DFT results

orthorhombic perovskite NdScO₃ by r2SCAN+D4 -> bulk modulus 177 GPa
rock-salt BaO (space group Fm3̄m) by B3LYP -> computed band gap 3.87 eV [experiment: band gap 4.2 eV (single crystal)]
Na₂Ti₂As₂O (space group I4/mmm) by PBE -> longitudinal speed of sound 5.31 km/s, transverse speed of sound 3.08 km/s, Debye temperature 377 K
ZB InP by r2SCAN -> highest phonon at Γ with LO-TO splitting 338 cm⁻¹, LO phonon at Γ 338 cm⁻¹ [experiment: zone-centre LO phonon 345 cm⁻¹ (bulk reference value)]
matlockite-type PbBrF by PBE+D3 -> bulk modulus 45 GPa
T′-phase Nd₂CuO₄ by r2SCAN+U, with HSE06's ε∞ -> static dielectric constant 16.4 [experiment: static permittivity 19.3 (single crystal, in the basal plane, 300 K, infrared reflectance)]
HoAu2 (space group I4/mmm) by PBEsol -> lattice constant a 3.661 Å, lattice constant c 8.891 Å [experiment: a = 3.675 Å (C11 type)]
TlHgCl₃ (space group Pnma) by r2SCANh -> formation energy -0.99 eV/atom
CaB₆ (space group Pm3̄m) by MS2 -> lattice constant a 4.129 Å [experiment: a = 4.145 Å (cubic)]
Pd₂MnSn (space group Fm3̄m) by MACE-MPA-0 (a learned potential that was trained on PBE), at its own relaxed structure and not DFT's -> formation energy -0.41 eV/atom
cubic ZrO2 (space group Fm-3m) by PBE0 -> computed least direct gap 6.18 eV [experiment: ZrO2 (monoclinic, P21/c): smallest direct gap 5.3 eV (electron energy loss spectroscopy)]
tetragonal YPO₄, r2SCAN-optimized structure by LC-ωPBE -> computed band gap 13.74 eV [experiment: optical gap 8.55 eV (powder, 7 K, exciton peak in VUV luminescence excitation spectrum)]
cubic Dy₂O₃ by vdW-DF3-opt2 -> volume 14.9 Å³/atom [experiment: volume 15.01 Å³/atom (diffraction)]
pseudo-hollandite TlCr₅Se₈ by BEEF-vdW -> computed least direct gap 0.39 eV
uvarovite (Ca₃Cr₂Si₃O₁₂) by rVV10 -> formation energy -2.95 eV/atom [experiment: formation enthalpy -6034.6 kJ/mol, or -3.1272 eV/atom (uvarovite, 298 K)]
NaMnF3 (space group Pnma) by LAK -> spin moment of Mn 4.24 μB
Bi₂CdS₄ (space group C2/m) by optB88-vdW -> volume 25.0 Å³/atom
LaB₄ (space group P4/mbm) by HSE06+D3 -> volume 10.8 Å³/atom [experiment: volume 11.21 Å³/atom (diffraction)]
Ag₂WO₄ (space group Pnn2) by PBE+U -> formation energy -1.34 eV/atom [experiment: Ag2WO4 (phase not stated): formation enthalpy -221.2 kcal/mol (298 K)]
CdP₄ (space group P2₁/c) by PBE0 -> computed band gap 1.65 eV [experiment: band gap 0.91 eV]
cubic perovskite KZnF₃ by PBEsol (remark: of the electrons alone, at long wavelengths) -> refractive index 1.56, birefringence 0.000 [experiment: refractive index 1.53 (at 589 nm)]
full-Heusler Ru₂VGe by PBEsol -> lattice constant a 5.953 Å
YCo3B2 (space group P6/mmm) by BEEF-vdW -> spin moment of Co 0.00 μB
wurtzite BeO (space group P63mc) by PBEsol -> computed least direct gap 7.46 eV [experiment: band gap 10.4 eV]
BaPd(IO₃)₄ (space group P1) by HSE06+D3 -> volume 15.9 Å³/atom [experiment: volume 16.60 Å³/atom (293 K, diffraction)]
rock-salt BaSe (space group Fm-3m) by r2SCAN+D3 -> lattice constant a 6.611 Å [experiment: a = 6.6 Å]
A15 V₃Ir by HSE06 -> formation energy -0.62 eV/atom
LaCuOS (space group P4/nmm), r2SCAN-optimized structure by r2SCAN0 -> computed least direct gap 3.84 eV [experiment: band gap 3.1 eV]
YAG (Y3Al5O12) (space group Ia-3d) by PBE -> computed band gap 4.57 eV [experiment: optical gap 6.9 eV (295 K, host exciton peak)]
D024 TiPd₃ by vdW-DF2 -> lattice constant a 5.711 Å, lattice constant c 9.321 Å [experiment: a = 5.489, c = 8.964 Å (DO24)]
Mo₅Ge₃ (space group P6₃/mcm) by RPBE -> lattice constant a 7.490 Å, lattice constant c 5.169 Å
MgFe2O4 (space group Imma) by r2SCAN0 -> computed band gap 4.20 eV